Calculated properties

Within GGA-PBE, CdAg2Sn (F-43m) is found to have a V/N of 21.4 Å³ per atom.
Within GGA-PBEsol, TiVO$_4$ (I$\bar{4}$m2, no. 119) (-1% equibiaxial strain in (110)) is found to have a V/N of 10.8 Å³ per atom.
Within GGA-PBE, Cu3PO4F3 (R3) is found to have a V/N of 15.1 Å³ per atom.
Experimentally, FeNi (P4/mmm) has a volume of 11.49 Å³/atom (diffraction). Within GGA-PBEsol, FeNi (R$\bar{3}$m, no. 166) is found to have a V/N of 10.8 Å³ per atom.
SnSi$_5$C$_6$ (P3m1, no. 156) (+0.75% equibiaxial strain in (10$\bar{1}$0)) was studied in GGA-PBEsol, where its V/N equals 11.4 Å³ per atom.
Within GGA-PBEsol, TaVSe$_5$ (Pm, no. 6) is found to have a V/N of 28.0 Å³ per atom.
YAl$_3$N$_4$ (Pm$\bar{3}$m, no. 221) was studied in GGA-PBE, where its V/N equals 10.5 Å³ per atom.
MgZn2-type ThMn$_2$ was studied in r²SCAN, where its V/N equals 20.3 Å³ per atom.
Within GGA-PBEsol, GeTeSe$_4$ (Cmmm, no. 65) (at 1.5 gigapascals) is found to have a V/N of 25.7 Å³ per atom.
Experimentally, PbZrO3 (Pbam) has a volume of 14.27 Å³/atom (100 K, diffraction). cubic perovskite PbZrO$_3$ (relaxed from Pm-3m) was studied in GGA-PBE, where its V/N equals 14.6 Å³ per atom.
In experiments on MgSiO3 (Pbca), the volume is 10.40 Å³/atom (diffraction). Within rigid-ion Morse (force field), high-temperature clinoenstatite (MgSiO$_3$) (C2/c, no. 15) is found to have a V/N of 11.0 Å³ per atom.
Within PET-OMAD-S (machine-learned potential), La2WS6 (R-3) is found to have a V/N of 22.6 Å³ per atom.